Calculated properties

* ScPb2TaO6 [Pmm2], +2% uniaxial strain parallel to [001]: PBE calculated band gap 2.52 eV
* vanadium metal (V) [Im-3m], 7.5 GPa: PBE density of states within about 0.2 eV of the Fermi level 1.714 states/eV per atom, mean Fermi velocity 4.084 10⁵ m/s
* ScInAlN3 [P3m1], -0.5% equibiaxial strain in (0001): GW (G0W0 from PBE) calculated smallest direct gap 3.434 eV
* InBSb2 [P3m1]: PET-OMat-S (machine-learned potential) shear modulus (Hill average) 15.70 GPa, Young's modulus (Hill average) 42.51 GPa, elastic constant C11 61.23 GPa, elastic constant C12 28.76 GPa, elastic constant C13 50.94 GPa, elastic constant C33 92.54 GPa
* SnGe5Te6 [Pm]: HSE06@PBE calculated band gap 0.43 eV
* wurtzite GaP [P63mc], +5.4% shear strain between [0001] and [11-20]: PBE0 calculated band gap 2.67 eV [experiment: GaP (P63mc): band gap 2.19 eV (nanostructure, film, 10 K, photoluminescence excitation)]
* ScSbSeTe2 [R3m], -1% equibiaxial strain in (0001): PBE+D3(BJ) (remark: doubtful) density of states within about 0.2 eV of the Fermi level 0.027 states/eV per atom
* Ga2AlP3 [Cmc21], Cmc21 order with 33% unlike pairs: PBE volume 21.2 Å³/atom
* SnCd3Se2Te2 [Pm]: PBEsol (remark: doubtful: it includes the strain energy of another functional's geometry) formation energy -0.32 eV/atom
* Pb2MnCdO4 [P4/mmm]: vdW-DF-C09 density of states within about 0.4 eV of the Fermi level 0.127 states/eV per atom, largest spin moment on one atom 2.566 μB
* MnCoNiGe [F-43m], cell parameters taken from MnRhNiGe: revPBE density of states within about 0.2 eV of the Fermi level 0.831 states/eV per atom, mean Fermi velocity 2.958 10⁵ m/s, spin polarisation near the Fermi level -43.19 %, largest spin moment on one atom 3.587 μB
* paraelectric lithium metatantalate, 12 GPa: AM05 hole mass (harmonic mean over directions) 0.706 m_e
* Ge2Sc2Te5 [P-3m1], -1.2% equibiaxial strain in (0001): LDA energy relative to the unstrained cell 2.401 meV/atom, mean in-plane stress, positive in tension -1.201 GPa
* HfNb2VO8 [Cmmm]: r2SCAN magnetic moment 0.25 μB/atom
* B3N2P [P-6m2]: r2SCAN+rVV10 formation energy -0.16 eV/atom
* H2CoO2 [P-3m1], +1.6% biaxial strain in the (0001) plane: r2SCAN spin polarisation near the Fermi level -100 %, largest spin moment on one atom 2.654 μB
* hafnium(IV) silicate (HfSiO4) [Cmmm], -1.2% equibiaxial strain in (001): PBE longest distance from Hf to its first shell of neighbours 2.088 Å, strain normal to the (001) plane 0.806 %
* zirconium orthogermanate (ZrGeO4) [Pmn21], cell parameters taken from TiGeO4: PBEsol calculated band gap 2.75 eV
* MgZnSe2 [R-3m]: LAK electron effective mass 0.24 m_e
* ordered In0.5Al0.5N [P3m1]: PBEsol calculated band gap 0.70 eV [experiment: In0.5Al0.5N (alloy, wurtzite, P63mc): optical gap 2.56 eV (film, sputtered on sapphire, degenerate n-type 10^20-10^21 cm-3, Burstein-Moss shifted)]
* AgGaTe2 [I-42d]: r2SCAN (remark: doubtful) volume 30.7 Å³/atom [experiment: volume 29.51 Å³/atom (diffraction)]
* KAlSn2O6 [P4/mmm]: PBEsol calculated band gap 0.00 eV
* RuRh [R-3m]: PBEsol volume 13.5 Å³/atom
* NbWS2Se2, isolated sheet: PBE (remark: doubtful) work function 5.32 eV
* ZrN [P63/mmc], -3% biaxial strain in the (0001) plane: PBEsol density of states within about 0.2 eV of the Fermi level 0.293 states/eV per atom, energy relative to the unstrained cell 40.65 meV/atom, mean in-plane stress, positive in tension -18.67 GPa
* tetragonal perovskite barium metatitanate: PET-MAD-S 1.6 (machine-learned potential) lowest optical phonon at the zone centre (negative if imaginary) -151.0 cm⁻¹
* HfSi2 [P6/mmm]: PBE calculated band gap 0.00 eV [experiment: HfSi2 (Cmcm): band gap 0 eV (metallic, no gap)]
* Na2HCl [R-3m], +3% equibiaxial strain in (0001): PBE+D2 energy relative to the unstrained cell 4.821 meV/atom, mean in-plane stress, positive in tension 1.393 GPa
* rutile zinc(II) fluoride, -1.5% uniaxial strain parallel to [001]: PBE+D3 energy relative to the unstrained cell 0.993 meV/atom, uniaxial stress, positive in tension -1.747 GPa
* MnCoPtPd [Pmmm]: MACE-MPA-0 (machine-learned potential) bulk modulus 176 GPa
* Pd [Fm-3m]: optB86b-vdW volume 14.9 Å³/atom [experiment: volume 14.75 Å³/atom (diffraction)]
* Ag5InPO6 [P312]: PBEsol density 7.976 g/cm³, mean distance to the nearest neighbour 1.985 Å, lattice constant a 5.449 Å, lattice constant c 6.326 Å, mean distance from the P site to its 6 nearest neighbours 1.753 Å